Computed values

## ordered TaWSe2.5Te1.5 (P3m1, No. 156), +4.5% biaxial strain in the (0001) plane
optB88-vdW results
calculated band gap: 0.00 eV

## InGaTe2 (I4/mcm), +2.4% uniaxial strain along [001]
WC results
calculated band gap: 0.00 eV

## cubic cesium tin bromide, +0.5% biaxial strain in the (110) plane
PET-OMAD-S (machine-learned potential) results
atomic volume: 38.4 Å³ per atom

## HfTa4C5 (tetratantalum hafnium pentacarbide) (Immm, No. 71)
r2SCAN results
DOS near EF (about ±0.2 eV): 0.251 states/eV per atom

## TeSe11 (C2, No. 5)
PBE+D3(BJ) results
calculated band gap: 0.34 eV

## BaSe3 (barium triselenide) (P-42_1m, No. 113), +1.5% biaxial strain in the (001) plane
vdW-DF-cx results
atomic volume: 27.9 Å³ per atom
lab value: unstrained BaSe3 (P-421m): volume = 28.15 Å³/atom (diffraction)

## SrPbTiSnO6 (Pmm2), +3% biaxial strain in the (001) plane
LDA results
atomic volume: 13.0 Å³ per atom

## ordered PtRuGe0.5Si1.5 (Pm, No. 6), +3% biaxial strain in the (001) plane
PBEsol results
atomic volume: 14.9 Å³ per atom

## CoMnAs2 (Pmn21)
PBE results
magnetic moment per atom: 0.30 μ_B/atom

## TiC (titanium carbide) (P3m1, No. 156)
GFN1-xTB (tight binding) results
atomic volume: 10.7 Å³ per atom
lab value: TiC (Fm-3m): volume = 10.13 Å³/atom (diffraction)

## RbH8AlN4 (P4/n, No. 85)
PW91 results
remark: doubtful: it includes the strain energy of another functional's geometry
enthalpy of formation: -0.52 eV/atom

## GaAlP2 (R3m)
PBEsol results
volumetric mass density: 3.244 g cm⁻³
average distance from each atom to its closest neighbor: 2.361 Å